Crystal & Space group & System & measured & Functional & Remark & Result \\
\hline
monoclinic HfTi$_4$S$_{10}$ & C2/m & - & - & WC & doubtful: the gap is so narrow that the bands may be crossed or inverted & calculated minimum direct band gap 0.126 eV \\
triclinic ZnCdN$_{12}$ & P1 & - & - & r²SCAN & - & calculated minimum direct band gap 3.367 eV \\
Ga4AlP2As3 & R3m & - & - & HSE & - & calculated minimum direct band gap 1.902 eV; direction-averaged hole mass m$_h$ (harmonic mean) 0.193 mₑ \\
tetragonal K$_2$CdO$_2$ & I4/mmm & - & - & TM & - & calculated minimum direct band gap 1.629 eV \\
tetragonal AgAlSiSe$_4$ & I$\bar{4}$ & [001] axis strained uniaxially by -2% & - & r²SCAN & - & calculated minimum direct band gap 2.709 eV \\
trigonal SrRu$_2$O$_6$ & P$\bar{3}$1m & -4.5% biaxial strain in (0001), no Poisson relaxation & unstrained SrRu2O6 (P-31m): band gap 0.4 eV (single crystal, 10 K, Ru L3 RIXS) & HSE & - & calculated minimum direct band gap 0.441 eV; E$_{strained}$ − E$_{unstrained}$ 66.35 meV per atom; mean biaxial stress (tension positive) -18.31 GPa \\
rhombohedral ScNaS$_2$ & R$\bar{3}$m & - & - & HISS+SOC & - & calculated minimum direct band gap 2.685 eV \\
tetragonal AuAlSe$_2$ & P4$_2$/m & with the lattice vectors of AgAlSe$_2$ & - & HSE & - & calculated minimum direct band gap 4.066 eV \\